DFT results

Co4Rh4IrBe3 intermetallic [P4/mmm]
functional: r²SCAN
shear modulus: 103 GPa
E: 269 GPa

BiP2O6F [P-1]
functional: r2SCAN+rVV10
density: 4.14 g/cm3
energy relative to the most stable decomposition products: 16 meV atom⁻¹
E_coh: 5.01 eV/atom

chromium titanium oxide CrTi2O6 [P42/mnm], bands: r2scan, kelvin: 600
functional: r2SCAN+DMFT on the frontier bands at 600 K, paramagnetic
lasting local magnetic moment from dynamical mean-field theory for the frontier bands: 2 Bohr magnetons

PdWO4 [Cmcm], no spin
functional: r2SCANh
calculated E_g (direct): 1.53 eV
density: 7.05 g/cm3

alpha-Ga2O3
functional: HSE06
HSE06 bulk modulus: 236 GPa
elastic shear modulus μ at the HSE06 level: 103 GPa
E (HSE06): 271 GPa
lab value: bulk modulus 220 GPa (powder, synchrotron X-ray diffraction in a diamond-anvil cell); Ga2O3 (R-3c): Young's modulus 283.4 GPa (film, (0001) face, nanoindentation); Ga2O3 (β, C2/m): shear modulus 88 GPa (single crystal)

Ba2Pd intermetallic [P-3m1]
functional: optB86b-vdW
density: 4.83 g/cm3
density of states at the Fermi level: 0.408 per eV per atom

Ti2Fe3Al intermetallic [R-3m]
functional: PBEsol
shear modulus: 94 GPa
E: 241 GPa

lanthanum bismuth oxide LaBiO2 [P21/m]
functional: r2SCAN+rVV10
density: 7.23 g/cm3
energy relative to the most stable decomposition products: 91 meV atom⁻¹
E_coh: 5.66 eV/atom

Mn2Pt [I41/amd]
functional: r²SCAN
net magnetic moment μ: 0.00 μ_B/atom

FePd3Al4 intermetallic [Im-3m]
functional: r²SCAN
shear modulus: 72 GPa
E: 188 GPa

Heusler Rh2MnGe [Fm-3m]
functional: r²SCAN
density: 10.07 g/cm3
energy relative to the most stable decomposition products: -15 meV atom⁻¹
E_coh: 5.08 eV/atom
density of states at the Fermi level: 0.28 per eV per atom

chromium molybdenum nitride CrMoN2 [P-3m1]
functional: r²SCAN
formation energy per atom: -0.63 eV/atom

Mn4SiTe2 [I4/mmm]
functional: r2SCAN+rVV10
formation energy per atom: -0.36 eV/atom

aluminum niobium oxide Al2NbO5 [P-1]
functional: r²SCAN
largest atom-resolved magnetic moment: 0.42 Bohr magnetons
saturation magnetisation μ_0M_s: 0.00 T
energy by which FM order is favored over the best competing order: -7 meV per magnetic atom

Li4RhH4 [I4/m]
functional: r²SCAN
H2 release energy: 1.73 eV per molecule
mass loss as H2 in the first decomposition step: 1.12 %

indium molybdenum nitride In3Mo4N8 [Pmma]
functional: r²SCAN
formation energy per atom: -0.25 eV/atom

VAsO4F [P212121]
functional: r2SCAN+U+rVV10
formation energy per atom: -1.94 eV/atom

yttrium chromium germanide Y6CrGe [P21/m]
functional: r²SCAN
net magnetic moment μ: 0.23 μ_B/atom

rubidium potassium sodium antimonide RbK2Na6Sb3 [P-3m1]
functional: an optimally tuned hybrid (PBE-based, with a spin-orbit correction)
calculated E_g,dir − E_g,fund (OT hybrid functional): 0.00 eV

Ge2Se5 [C2221]
functional: r2SCAN+rVV10
average volume per atom: 27.9 Å³/atom

cobalt fluoride CoF3 [C2/c]
functional: r2SCAN+U
average volume per atom: 14.1 Å³/atom
lab value: CoF3 (R-3c): volume 12.09 Å³/atom (diffraction)

BaAl2ZrO6 [Pbcn]
functional: r²SCAN
average volume per atom: 13.4 Å³/atom

Mg5Au4Al11 intermetallic [C2/m]
functional: r²SCAN
calculated band gap E_g: 0.00 eV

palladium tin fluoride Pd2SnF12 [R-3]
functional: r²SCAN
net magnetic moment μ: 0.00 μ_B/atom

Bi2SbTe5 [P-3m1]
functional: r2SCAN+rVV10
calculated band gap E_g: 0.36 eV

hafnium nitride HfN [P63/mmc], (10-12) surface plane
functional: r²SCAN
electron work function: 3.58 eV
lab value: HfN (Fm-3m): work function 3.7 eV

silver gallium sulfide AgGaS2 [P21/c]
functional: r²SCAN
bulk elastic modulus: 34 GPa
lab value: AgGaS2 (I-42d): bulk modulus 72.2 GPa (average of published measurements)

Nd2CoMnO6 [P21/c]
functional: HSE06
remark: 4f levels left out
calculated E_g (direct): 3.32 eV

scandium telluride Sc2Te3 [C2/m], non-spin-polarized
functional: r2SCAN+rVV10
density: 5.26 g/cm3
E_coh: 4.57 eV/atom
density of states at the Fermi level: 0.125 per eV per atom
lab value: Sc2Te3 (hexagonal): density 5.29 g/cm³ (298 K); Sc2Te3 (phase not stated): cohesive energy 4.38 eV per atom (heats of formation)

CsAgCuF6 [C2/c]
functional: r2SCAN+rVV10
largest atom-resolved magnetic moment: 1.12 Bohr magnetons
saturation magnetisation μ_0M_s: 0.00 T

Zr10MoBi5 intermetallic [I422]
functional: r²SCAN
average volume per atom: 23.1 Å³/atom

TaOI2Br [Cm]
functional: r2SCAN+rVV10
calculated band gap E_g: 1.37 eV